Computed values

Q: What does GW (G0W0@PBE) give for wurtzite magnesium selenide (P6_3mc, no. 186) (-2.25% strain applied along the [1-100] axis)?
A: The calculated band gap is 4.2 eV.
As measured, unstrained MgSe (zinc blende, F-43m) has a band gap of 4.05 eV (300 K).

Q: What does GLLB-SC give for CsBe4As3 (P4/mmm, no. 123) (-1.5% strain applied along the [001] axis)?
A: The calculated band gap is 1.3 eV.

Q: What does DD-RSH-CAM give for LaFI2 (R3m, no. 160)?
A: The calculated band gap is 4.6 eV.

Task: estimate the M06-HF result for hafnium(IV) telluride (I-42d, no. 122).
Answer: calculated band gap 5.9 eV

Task: estimate the rev-vdW-DF2 result for HgHO (C2/m, no. 12).
Answer: calculated band gap 0.2 eV

Q: What does HSEsol give for C12H8N2O4 (P-1, no. 2) (at p = 2 GPa)?
A: The calculated band gap is 3.3 eV.

Q: What does vdW-DF2 give for Ba2In2O5 (C2/m)?
A: The calculated band gap is 1.8 eV.
Measurements on Ba2In2O5 (Ima2) find an optical gap of 2.94 eV (at an unstated temperature, by diffuse reflectance spectroscopy, on a polycrystal).

Task: estimate the TPSS result for orthorhombic nickel monogermanide (Pnma, no. 62).
Answer: calculated band gap 0.0 eV

Task: estimate the RS-DDH result for cesium silicofluoride (Fm-3m, no. 225).
Answer: calculated band gap 12.5 eV

Q: What does HSE06+D3 give for C4OS5 (Pc, no. 7) (at p = 2 GPa)?
A: The calculated band gap is 2.2 eV.

Q: What does TPSSh give for BaSrAl4S8 (C222) (-2% biaxial strain in the (100) plane)?
A: The calculated band gap is 4.7 eV.

Q: What does HSE06 give for Ba3BiAs4 (Immm, no. 71) (uniaxial ε_[001] = +2.25%, ε⊥ = 0)?
A: The calculated band gap is 0.0 eV.

Task: estimate the rev-vdW-DF2 result for Sn3S4Te2 (P3m1, no. 156).
Answer: calculated band gap 0.0 eV

Q: What does r2SCAN give for VMo2NbS8 (P2/m, no. 10)?
A: The calculated band gap is 0.0 eV.

Q: What does HSE06 give for BiMoN3 (Ama2)?
A: The calculated band gap is 1.3 eV.

Q: What does PBEsol+D3(BJ) give for Cs2AgPbBr5Cl (I4mm)?
A: The calculated band gap is 0.0 eV.